Computed values

crystal & symmetry & case & theory & calculated band-gap energy [eV] & measured \\
\hline
orthorhombic Ga₂AlN₃ & Imm2 & (010) facet, 4.8 Å thin film & DFT-r2SCAN & 1.63 & Ga2AlN3 (alloy, P63mc): band gap = 4.09 eV (film, photoluminescence peak) \\
rhombohedral CdZnSeTe & R3m & - & HSE06@PBE & 1.35 & - \\